Simulation summary

Compound  Symmetry  Case  Theory  Result  measured
L10 iron platinum  P4/mmm  -  HSE  m_spin(Fe) 3.53 Bohr magnetons; m_spin(Pt) 0.00 Bohr magnetons  ordered moment 2.8 μB (for Fe, by neutron diffraction, on a bulk sample)
BaNaP3O9  P2_12_12_1  -  vdW-DF2  volume per atom 15 Å3/atom  volume 14.02 Å³/atom (diffraction)
antiperovskite Ni3MgC  -  -  revTPSS  longitudinal sound velocity 6.51 km/s; S-wave velocity VS 3.12 km/s; Debye temperature (ΘD) 460 K  Debye temperature 280 K (cubic anti-perovskite)
ε-SnCu3  Cmcm  -  vdW-DF-cx  volume per atom 14 Å3/atom  volume 14.29 Å³/atom (293 K, diffraction)
monoclinic lanthanum phosphate  -  -  HSEsol  calculated direct gap Eg^dir 7.69 eV  band gap 8.7 eV
orthorhombic strontium hydride  -  -  AM05  calculated Eg 2.9 eV  -
SrGa2O4 (strontium gallate)  P2_1/c  -  r²SCAN+D3  calculated Eg 3.9 eV  SrGa2O4 (phase not stated): optical gap 4.7 eV (optical absorption)
6H-perovskite MgBa3Sb2O9  -  -  DFT-LDA  lattice parameter a 5.763 angstrom; c 14.273 angstrom  a = 5.844, c = 14.409 Å (diffraction)
Na6Si3OS8  P2_1/c  -  rev-vdW-DF2  volume per atom 22 Å3/atom  -
Au2Hf  I4/mmm  -  HSE  formation energy -0.6 eV per atom  -
γ-nickel orthosilicate  -  -  rev-vdW-DF2  C33 339 GPa; C44 85.0 GPa; C66 85.0 GPa  C44 106 GPa (spinel, single crystal, 298 K)
Al2Os  I4/mmm  -  r²SCANh  lattice parameter a 3.148 angstrom; c 8.299 angstrom  a = 3.162, c = 8.302 Å (MoSi2 type)
demicheleite-(I) (BiSI)  Pnma  on the r2SCAN+rVV10 structure  GLLB-SC  calculated Eg 3.2 eV  band gap 1.63 eV (band-edge photoluminescence peak at room temperature)
rock-salt MnO  Fm-3m  -  vdW-DF2  formation energy -1.6 eV per atom  formation enthalpy -385 kJ/mol (298 K)
CeVO4  I41/amd  -  r²SCAN+D3  calculated Eg 0.0 eV  band gap 1.8 eV (powder, diffuse reflectance)
scheelite-type BaMoO4  I41/a  -  r²SCAN+D4  bulk modulus 65 GPa  bulk modulus 56 GPa (scheelite, high-pressure synchrotron powder X-ray diffraction)
AuTeI  P2_1/c  on the r2SCAN+rVV10 structure  G0W0@PBE  calculated Eg 1.4 eV  optical gap 0.9 eV (approximate value, spectral reflectance)
Heusler Rh2CuSn  Fm-3m  -  r²SCAN+rVV10  binding energy per atom relative to free atoms 5.20 eV per atom  -
α-beryllium bromide  -  -  LAK  calculated Eg 6.0 eV  -
C15 Mo2Zr  -  -  GGA-PBEsol  volume per atom 18 Å3/atom  volume 18.15 Å³/atom (diffraction)
FeSi-type manganese monosilicide  -  -  GGA-PBE  formation energy -0.5 eV per atom  formation enthalpy -58.8 kJ/mol (298 K)
rock salt thulium monotelluride  -  4f electrons in the valence  PBEsol+U  νTO(Γ) 111 cm-1  zone-centre TO phonon 115 cm⁻¹ (IR reflectivity)
YAB (YAB)  -  -  GGA-PBEsol  calculated direct gap Eg^dir 5.48 eV  optical gap 7.29 eV (vacuum-ultraviolet transmission cutoff)
Ba6Al4(B6O13)(B6O14)(BO3)2  P-1  -  rev-vdW-DF2  volume per atom 13 Å3/atom  volume 12.44 Å³/atom (290 K, diffraction)